C3 Cr1 Mo3 in Amm2 by r2SCAN meta-GGA -> volume 10.6 Å³ per atom
Al1 Ga1 La1 in P$\bar{6}$m2 by r2SCAN meta-GGA -> volume 24.7 Å³ per atom
Cs1 Hg1 I1 S1 in P2$_1$/m by r²SCAN+rVV10 -> volume 35.7 Å³ per atom
anatase-type ZrO2 in I41/amd, no spin by r2SCAN meta-GGA -> volume 14.4 Å³ per atom; vs experimental value: ZrO2 (P21/c): volume = 11.74 Å³/atom (diffraction)
Cr1 O6 Sn2 in P2$_1$/c by r²SCAN+U+rVV10 -> volume 11.2 Å³ per atom
As1 Ir2 P3 in P2$_1$ by r²SCAN+rVV10 -> volume 15.8 Å³ per atom
C1 Mn1 Tm1 in P4$_2$/mmc by r2SCAN meta-GGA -> volume 15.7 Å³ per atom
Mn2 Sc1 Si2 Zr1 in P2$_1$/c by r2SCAN meta-GGA -> volume 16.4 Å³ per atom